DFT results

Sr$_{4}$Mn$_{4}$Sn$_{3}$Ge (#107) | DFT (PBEsol) (remark: not the ground state; without LO-TO splitting) | highest zone-center phonon frequency: 215 cm-1
PbGeSi$_{3}$ (#160) | DFT (PBEsol) | lowest optical phonon at the zone centre (negative if imaginary): 32.01 cm⁻¹
CaPdGa$_{2}$Ge (#107) | HSE03 | bulk modulus: 79 GPa
Na$_{2}$CdGeS$_{4}$ (#121) | r2SCAN meta-GGA | volume: 21.3 Å³/atom
molybdenum monocarbide (#63), at 12 GPa | vdW-DF2 | lowest optical phonon at the zone centre (negative if imaginary): 122.8 cm⁻¹
GaAl$_{3}$N$_{4}$ (#12) | PBEsol+D3(BJ) | calculated smallest direct gap: 3.336 eV; vs observed: GaAl3N4 (alloy, P63mc): band gap 5.2 eV (film, doped, 295 K, photoluminescence)
MgYNS (P4/mmm) | r²SCANh | calculated band gap: 1.80 eV
ScYAl2N4 (P2/m) | DFT (PBEsol) (remark: doubtful) | mean electron effective mass: 0.34 m_e
stannite copper zinc germanium sulfide, +2.4% uniaxial strain along [001] | r2SCAN meta-GGA | volume: 18.6 Å³/atom
NaIrS$_{2}$ (#166) | DFT (PBEsol) (remark: doubtful) | static dielectric constant: 13.4
KGeO$_{6}$I (#149), -1.2% uniaxial strain along [1-100] | r²SCAN+D3(BJ) (remark: without LO-TO splitting) | highest zone-center phonon frequency: 725 cm-1
Cd3Hg2Te5 (R3m) | Stillinger-Weber (force field) (remark: without LO-TO splitting) | highest zone-center phonon frequency: 202 cm-1
Cs$_{3}$Ga$_{3}$Sb$_{2}$AsH$_{3}$ (#146) | MS1 | formation energy: -0.37 eV/atom
Cs$_{2}$HgClBr$_{3}$ (#71), -1% biaxial strain in the (100) plane | r2SCAN meta-GGA (remark: without LO-TO splitting) | highest zone-center phonon frequency: 171 cm-1
Ba$_{2}$Sr$_{2}$ZnAu (#115) | MACE-MPA-0 (machine-learned potential) | bulk modulus: 19 GPa
Cd$_{2}$Zn$_{2}$SeTe$_{3}$ (#160) | PBEsol0+SOC | calculated band gap: 1.33 eV
V$_{2}$Pt$_{3}$Zn (#123) | v2-sregTM | density of states within about 0.2 eV of the Fermi level: 0.593 states/eV per atom
beta-Ga2O3 (C2/m), -2% biaxial strain in the (001) plane | r2SCAN meta-GGA | static dielectric constant: 10.8; vs observed: unstrained Ga2O3 (C2/m): static permittivity 10 (approximate)
SnGeTe$_{2}$ (#6) | rVV10 | density of states within about 0.4 eV of the Fermi level: 0.134 states/eV per atom | highest zone-centre vibration of the computed cell: 172.0 cm⁻¹ | energy of mixing from GeTe and SnTe in the P3m1 structure: 6.841 meV/atom
SnSi$_{2}$C$_{3}$ (#44) | HSE06 hybrid DFT (remark: doubtful: it includes the strain energy of another functional's geometry) | formation energy: 0.11 eV/atom
CoPd$_{3}$ (#123), +2% biaxial strain in the (001) plane | PBEsol+SOC | calculated band gap: 0.00 eV
Cd3Zn3S4Te2 (P3m1) | DFT (PBEsol) | formation energy: -0.57 eV/atom
CuHg$_{2}$GaS$_{4}$ (#121) | HSE06 hybrid DFT | calculated band gap: 1.11 eV
LaYSiSe (R3m) | LAK (remark: doubtful: it includes the strain energy of another functional's geometry) | formation energy: -1.45 eV/atom